DFT results

rhombohedral KLa2FeO6 (R-3, rhombohedral) was studied in HSE06, where its magnetic moment equals 0.30 Bohr magnetons per atom.

Within r2SCAN, tetragonal Li2Cu2TiS4 (I-42m, tetragonal) is found to have a density of 3.088 g/cc, an average distance from each atom to its closest neighbor of 2.316 angstrom, a cell length a of 5.502 angstrom, a cell length c of 11.27 angstrom and a mean distance d_avg of the 4 nearest atoms from the Li site of 2.477 angstrom.

Within rVV10, trigonal Sn2PtS3Te3 (P3m1, trigonal) is found to have a bulk elastic modulus of 36 GPa.

cubic LiAsF6 (Fm-3m, cubic) was studied in HSE06+BSE, where its ground-state direct-exciton binding energy equals 3.724 eV, its spectral position of the lowest-energy bright exciton equals 5.511 eV and its refractive index at 589 nm including excitonic effects equals 1.435.

monoclinic Mg2BeHgZn2Te6 (C2, monoclinic) was studied in HSE12s, where its volume per atom equals 30.2 Å^3/atom.

Within HSE06+D3(BJ), triclinic Hg3Bi2I2 (P-1, triclinic) is found to have a density of electronic states g(E) within roughly 0.2 eV on either side of the Fermi level of 0.057 states/eV per atom.

Within PET-OMAD-S+D3(BJ) (machine-learned potential), monoclinic Hf2TiS5Se (Cm, monoclinic) is found to have a bulk elastic modulus of 49 GPa.

Within PBEsol, stannite Cu2CdGeSe4 (I-42m) is found to have a bulk elastic modulus of 66 GPa.

tetragonal Co4Ni5 (I4/mmm, tetragonal) was studied in r2SCAN, where its volume per atom equals 10.6 Å^3/atom.

tetragonal ordered Ga0.4Al0.6N (I4/mmm, tetragonal) (pressurized to 6 GPa) was studied in WC, where its computed smallest valence-to-conduction band gap at the same k-point equals 3.004 eV. In experiments on Ga0.4Al0.6N (alloy, wurtzite, P63mc), the band gap is 4.72 eV (film, 295 K, optical transmission).

Within PBEsol, Ti3TaNi2 (Fmm2) (on the lattice of Zr3TaNi2) is found to have a density of electronic states g(E) within roughly 0.2 eV on either side of the Fermi level of 1.477 states/eV per atom, a direction-averaged ωp of 2.108 eV and a direction-averaged ρλ of 18.94 10⁻¹⁶ Ω m².

tetragonal TaIrRhIn (I-4m2, tetragonal) was studied in LDA, where its volume per atom equals 15.6 Å^3/atom.